Computed values

* Mg2Zn3S4Se [R3m]: optB86b-vdW volume per atom 21.6 Å³/atom
* In2AlAs3 [P3m1]: r2SCAN volume per atom 26.5 Å³/atom
* Cs3Rb [Fm-3m]: PW91 volume per atom 80.9 Å³/atom
* Ruddlesden-Popper Sr2HfO4: optB88-vdW volume per atom 15.3 Å³/atom
* TaSi5Ge6 [P-4m2]: GFN1-xTB (tight binding) volume per atom 22.8 Å³/atom
* ordered Mg0.25Zn0.75O [Pmm2], -1.6% uniaxial strain parallel to [100]: PBE volume per atom 12.2 Å³/atom
* ordered PbSn0.5Ge0.5 [P-4m2], -2% uniaxial strain parallel to [110]: r2SCAN volume per atom 35.1 Å³/atom
* TiGeO4 [P-421m]: PBEsol volume per atom 10.0 Å³/atom
* TaSiCSn [P3m1], at 5 gigapascals: PBEsol volume per atom 15.9 Å³/atom
* Y2O2Te [I4/mmm]: PET-OMat-S (machine-learned potential) volume per atom 19.4 Å³/atom
* ZrVC2 [R-3m]: PBE volume per atom 10.9 Å³/atom
* TaTiN2 [Cm]: r2SCAN volume per atom 12.6 Å³/atom
* CsGdGeS4 [P212121]: PBE+U volume per atom 29.2 Å³/atom
* Al2NP [P3m1]: PET-MAD-S 1.6 (machine-learned potential) volume per atom 14.9 Å³/atom
* HfSn3O8 [Immm]: r2SCAN volume per atom 12.2 Å³/atom
* dhcp lanthanum, initial symmetry P63/mmc: LDA volume per atom 35.2 Å³/atom; vs expt.: volume = 37.42 Å³/atom (diffraction)